{"formula": "SrBNCl2", "sg": "No. 156", "xc": "r2SCAN+rVV10", "calculated least direct gap [eV]": 5.04}
{"formula": "Au4La3Ge4", "sg": "No. 59", "xc": "PBEsol", "density [g/cm³]": 10.19, "states at Fermi level [per eV per atom]": 0.52}
{"formula": "Sr4PNI2", "sg": "No. 10", "xc": "r2SCAN", "net magnetic moment [μB per atom]": 0.0}
{"formula": "scandia", "sg": "No. 167", "xc": "r2SCAN", "formation energy [eV per atom]": -3.8, "experimental value": "Sc2O3 (Ia-3): formation enthalpy -1908 kJ/mol (298 K, Kubaschewski thermochemical tables)"}
{"formula": "CuLiBr2", "sg": "No. 141", "xc": "r2SCAN+rVV10", "density [g/cm³]": 4.92, "energy above competing phases [meV/atom]": 101, "cohesive energy [eV/atom]": 3.12}
{"formula": "LiPtInSn", "sg": "F-43m", "case": "(311) surface, another cut", "xc": "r2SCAN+rVV10", "surface energy [J/m²]": 0.6}
{"formula": "Tl5OBr3", "sg": "No. 140", "xc": "HSE06", "calculated band gap [eV]": 1.5}
{"formula": "indium antimonate", "sg": "No. 109", "xc": "r2SCAN", "density [g/cm³]": 6.78, "energy above competing phases [meV/atom]": 39, "cohesive energy [eV/atom]": 4.40, "experimental value": "InSbO4 (monoclinic): density 6.89 g/cm³"}
{"formula": "Ni2TlSe2", "sg": "No. 139", "case": "(1 0 3)-oriented surface, without spin polarization", "xc": "PBE", "surface energy [J/m²]": 0.2}
{"formula": "ThSF2", "sg": "Cmcm", "xc": "r2SCAN", "calculated band gap [eV]": 2.1}
{"formula": "B2 TiZn", "sg": "Pm-3m", "xc": "r2SCAN", "formation energy [eV per atom]": -0.2}
{"formula": "TbAl2C2H", "sg": "No. 166", "xc": "r2SCAN", "remark": "4f levels left out", "calculated least direct gap [eV]": 1.04}
{"formula": "Sc3Si5/Si (doping 3 × 10²⁰ cm⁻³)", "xc": "LDA", "work of separation [J/m²]": 2.85, "Fermi level's depth in the slab's own bands [eV]": 0.021, "log10 of the n-type contact resistivity [Ω cm²]": -9.41, "log10 of the p-type contact resistivity [Ω cm²]": -8.54}
{"formula": "Si: the Si(001) surface with 1 C, 2 Ge and 1 H added, structure 0e6726", "xc": "PBEsol", "energy from the start [eV]": -1.79}
{"formula": "CeRaN2", "sg": "No. 166", "xc": "r2SCAN", "density [g/cm³]": 8.38, "energy above competing phases [meV/atom]": 38, "cohesive energy [eV/atom]": 4.84}
{"formula": "MgNiSi", "sg": "Pnma", "case": "(101) surface", "xc": "RPBE", "adsorption energy of H by RPBE [eV]": -0.09}